According to PBE+D3(BJ), CaSe2 (I4/mmm) (+3% uniaxial strain along [001]) has a lowest zone-center optical phonon frequency (negative if imaginary) of 34.69 cm-1.
According to WC, the rubidium lanthanum sulfide RbLaS2 (R-3m) (biaxial ε_∥ = -2%, (0001) plane) has a lowest zone-center optical phonon frequency (negative if imaginary) of 72.38 cm-1.
According to PBEsol, FeSSe (Pmn2_1) (biaxial ε_∥ = -1.2%, (100) plane) has a lowest zone-center optical phonon frequency (negative if imaginary) of 166.9 cm-1.
According to PET-OMAD-S (machine-learned potential), WMoSi2C4 (P3m1) has a lowest zone-center optical phonon frequency (negative if imaginary) of 77.58 cm-1.
According to PBE+D3(BJ), SSb2Te2 (R3m) (biaxial ε_∥ = +1%, (0001) plane) has a lowest zone-center optical phonon frequency (negative if imaginary) of 50.62 cm-1.
According to rVV10, tungstenite (tungsten(IV) sulfide) (P6_3/mmc) (biaxial ε_∥ = -1.5%, (0001) plane) has a lowest zone-center optical phonon frequency (negative if imaginary) of 24.38 cm-1.
At the PBEsol level, intermetallic Ni5CuSn6 (P-3m1) shows a lowest zone-center optical phonon frequency (negative if imaginary) of 61.11 cm-1.
At the MACE-MPA-0 (machine-learned potential) level, RuCuAl2 (Cmme) shows a lowest zone-center optical phonon frequency (negative if imaginary) of 101.7 cm-1.
At the LDA level, Ca2SSe (P-6m2) shows a lowest zone-center optical phonon frequency (negative if imaginary) of 101.0 cm-1.
At the r2SCAN+rVV10 level, ordered Sn0.5Si0.5O2 (P6_3mc) shows a lowest zone-center optical phonon frequency (negative if imaginary) of -122.7 cm-1.
According to PBE, ordered Cd0.5Hg0.5S0.5Se0.5 (R3m) (at 1 GPa) has a lowest zone-center optical phonon frequency (negative if imaginary) of 26.34 cm-1.
At the PBE+D3(BJ) level, ordered AlAs0.25Sb0.75 (P-43m) shows a lowest zone-center optical phonon frequency (negative if imaginary) of 64.11 cm-1.
At the PBE+D3(BJ) level, 1T-hafnium(IV) sulfide (P-3m1) (biaxial ε_∥ = +0.8%, (0001) plane) shows a lowest zone-center optical phonon frequency (negative if imaginary) of 150.5 cm-1, a one-third of the trace of the high-frequency dielectric tensor of 8.802 and a long-wavelength index of refraction (isotropic average) of 2.967. Experimentally, unstrained HfS2 (P-3m1) has an electronic permittivity of 6.3 (in the basal plane, FTIR micro-reflectance) and a refractive index of 2.49.
According to PBEsol, scandium pyrosilicate (Sc2Si2O7) (P2_1/m) (keeping the Y2Si2O7 lattice) has a lowest zone-center optical phonon frequency (negative if imaginary) of -104.2 cm-1, a one-third of the trace of the high-frequency dielectric tensor of 3.617 and a long-wavelength index of refraction (isotropic average) of 1.902. When unstrained Sc2Si2O7 (C2/m) is measured, the refractive index is 1.754 (at 589 nm, least principal value).
At the PBEsol level, ordered Mg0.5Zn0.5Se (R3m) shows a lowest zone-center optical phonon frequency (negative if imaginary) of 50.70 cm-1, a one-third of the trace of the high-frequency dielectric tensor of 6.013 and a long-wavelength index of refraction (isotropic average) of 2.452.
According to PBE, LaYS3 (P3m1) (+3.6% uniaxial strain along [0001]) has a lowest zone-center optical phonon frequency (negative if imaginary) of 74.92 cm-1 and a one-third of the trace of the high-frequency dielectric tensor of 6.843.
According to PET-OMat-S (machine-learned potential), CaCd2S3 (Cmmm) has a lowest zone-center optical phonon frequency (negative if imaginary) of -112.4 cm-1.
At the PBEsol level, CGa2S (R3m) (under uniaxial strain of +1% in the [0001] direction) shows a lowest zone-center optical phonon frequency (negative if imaginary) of 98.95 cm-1.
At the PBE level, ceric oxide (CeO2) (P4_2/mnm) shows a lowest zone-center optical phonon frequency (negative if imaginary) of 79.23 cm-1 and a one-third of the trace of the high-frequency dielectric tensor of 6.343. Measurements on CeO2 (Fm-3m) find an electronic permittivity of 5.31 (single crystal, transmissivity and reflectivity).
At the SevenNet-0+D3(BJ) (machine-learned potential) level, the indium scandium oxide InScO3 (C2/m) shows a lowest zone-center optical phonon frequency (negative if imaginary) of 50.22 cm-1.
According to LDA, Al3AsSb2 (P3m1) (biaxial ε_∥ = +1.5%, (11-20) plane) has a lowest zone-center optical phonon frequency (negative if imaginary) of 49.39 cm-1.
At the SevenNet-0 (machine-learned potential) level, the lithium hafnium selenide Li6Hf2Se7 (C2/c) shows a lowest zone-center optical phonon frequency (negative if imaginary) of 38.66 cm-1.
At the PBE level, ordered Hg0.25Zn0.75S0.5Se0.5 (P3m1) shows a lowest zone-center optical phonon frequency (negative if imaginary) of 23.36 cm-1.
According to EAM (force field), FeCo2Pd (P4mm) has a lowest zone-center optical phonon frequency (negative if imaginary) of 122.5 cm-1.
According to PBE, a 2D sheet of niobium(IV) sulfide (NbS2) has a lowest zone-center optical phonon frequency (negative if imaginary) of 206.8 cm-1.
According to PET-OMAD-S (machine-learned potential), hexagonal diamond elemental tin (P6_3/mmc) has a lowest zone-center optical phonon frequency (negative if imaginary) of 27.12 cm-1.
At the LDA level, zinc germanium dinitride (ZnGeN2) (P3m1) shows a lowest zone-center optical phonon frequency (negative if imaginary) of 120.8 cm-1.
At the PBEsol level, a 2D sheet of BrGaS (biaxial strain ε_∥ = -0.5%) shows a lowest zone-center optical phonon frequency (negative if imaginary) of 51.92 cm-1.
According to PBE, ordered Na0.5Li0.5Cl (R-3m) has a lowest zone-center optical phonon frequency (negative if imaginary) of 105.9 cm-1, a one-third of the trace of the high-frequency dielectric tensor of 2.693, a long-wavelength index of refraction (isotropic average) of 1.641 and a linear birefringence (e-ray index minus o-ray index) of -0.003.
At the MACE-MPA-0 (machine-learned potential) level, CsCuH4O5S (Cm) shows a lowest zone-center optical phonon frequency (negative if imaginary) of -68.35 cm-1.
At the PET-OMAD-S (machine-learned potential) level, HfNbB2 (Pmn21) shows a lowest zone-center optical phonon frequency (negative if imaginary) of 145.9 cm-1.
At the PET-OMat-S (machine-learned potential) level, NbZr3Si4 (Pmmm) shows a lowest zone-center optical phonon frequency (negative if imaginary) of 46.52 cm-1.